Simulation summary

| Compound | Space group | Case | Theory | Remark | Result | experimental value |
|---|---|---|---|---|---|---|
| Hf3Si3N8 | R3 | - | PET-MAD-S 1.6 (machine-learned potential) | without LO-TO splitting | top zone-centre optical mode 913 cm^-1 | - |
| GeSi3 | Pmn21 | +3% biaxial strain in the (010) plane, other dimensions held | HSE06@PBE | - | calculated E_g^dir 1.070 eV | - |
| ordered HgSe0.25Te0.75 | I-42m, tetragonal | - | PET-MAD-S 1.6 (machine-learned potential) | - | Hill-averaged shear modulus G_H 11.84 GPa; isotropic Young's modulus in the Voigt–Reuss–Hill (VRH) scheme 32.34 GPa; elastic tensor component C11 47.78 GPa; elastic tensor component C12 35.95 GPa; elastic tensor component C13 36.31 GPa; elastic tensor component C33 47.61 GPa | - |
| CoPt3Al6 | P3m1, trigonal | - | SevenNet-0 (machine-learned potential) | - | mean atomic volume 15.7 Å³/atom | - |
| BiCl3 | - | sheet, +2.4% biaxial strain in its plane | PBEsol+D3 | - | strain energy per atom 0.928 meV/atom; average in-plane stress σ_2D (+ tensile, − compressive) 0.368 N/m | - |
| rock-salt CaTe | Fm-3m | at 0.5 GPa | PBE | - | harmonic average of the effective mass of holes over crystal directions 0.324 mₑ | - |
| Mg2TiSiO6 | R3, rhombohedral | [1-100] axis strained uniaxially by -2% | PBE | - | harmonic average of the effective mass of holes over crystal directions 1.666 mₑ; strain energy per atom 3.640 meV/atom; stress along the uniaxial loading direction (positive for tension) -5.795 GPa | - |
| r-boron nitride | R3m, rhombohedral | - | r2SCAN+rVV10 | - | Hill-averaged shear modulus G_H 102.0 GPa; isotropic Young's modulus in the Voigt–Reuss–Hill (VRH) scheme 248.2 GPa; elastic tensor component C11 933.7 GPa; elastic tensor component C12 203.1 GPa; elastic tensor component C13 -0.76 GPa | BN (cubic, F-43m): shear modulus 409 GPa; BN (hexagonal, P63/mmc): Young's modulus 84 GPa (ceramic) |
| ordered Cd0.5Zn0.5S | P-4m2, tetragonal | - | PET-MAD-S 1.6 (machine-learned potential) | - | mean atomic volume 22.3 Å³/atom | - |
| CoFe | C2/m | +1.5% uniaxial strain along [010] | PBE | - | mean atomic volume 11.5 Å³/atom | unstrained CoFe (Pm-3m): volume 11.66 Å³/atom (diffraction) |
| ordered Mg0.2Zn0.8O | R3m, rhombohedral | (0001) biaxial strain, ε = +1% | SevenNet-0 (machine-learned potential) | - | mean atomic volume 12.5 Å³/atom | - |
| ordered In1.5Ga0.5O3 | R32, rhombohedral | - | PBE+D3(BJ) | doubtful: it includes the strain energy of another functional's geometry | formation energy per atom -1.61 eV/atom | - |
| inverse spinel Mg2TiO4 | Imma | - | PBE | - | calculated E_g^dir 2.656 eV | - |
| La2WO6 | P2_12_12_1, orthorhombic | - | PBE0@PBE | - | calculated E_g^dir 5.890 eV | - |
| lanthanum lutetium oxide (LaLuO3) | P3m1, trigonal | (0001) biaxial strain, ε = +2% | PBEsol | without LO-TO splitting | top zone-centre optical mode 518 cm^-1 | - |
| cobalt metal (Co) | Fm-3m, cubic | initial structure: Fmmm | MEAM (force field) | - | mean atomic volume 11.1 Å³/atom | volume 11.13 Å³/atom (291 K, diffraction) |
| beta-Ge3N4 | P63/m | +3% uniaxial strain along [0001], other dimensions held | PBEsol0 | - | calculated band-gap energy 3.85 eV | - |
| LaYSc2O6 | Pm, monoclinic | 1.5 GPa | WC | - | calculated band-gap energy 3.21 eV | - |
| rutile zinc(II) fluoride | - | strained +2.25% in shear between [001] and [100] | GW (G₀W₀@PBE) | - | calculated E_g^dir 6.978 eV | unstrained ZnF2 (P42/mnm): band gap 7.0 eV |
| ordered LiTa0.5Nb0.5O3 | C2, monoclinic | [010] axis strained uniaxially by +1.2% | PBEsol | - | electron effective mass m* 1.89 mₑ | - |
| In2GaTe2Se | Immm | -3% uniaxial strain along [010] | r2SCAN | - | mean atomic volume 26.6 Å³/atom | - |
| Re2Zn | I4/mmm, tetragonal | - | PBE | - | mean atomic volume 14.6 Å³/atom | - |
| Co5Ag6Cu | P3m1, trigonal | - | PBEsol | - | net spin moment 0.75 μB/atom | - |
| TaMoCo4 | F-43m, cubic | - | PBEsol | - | calculated band-gap energy 0.00 eV | - |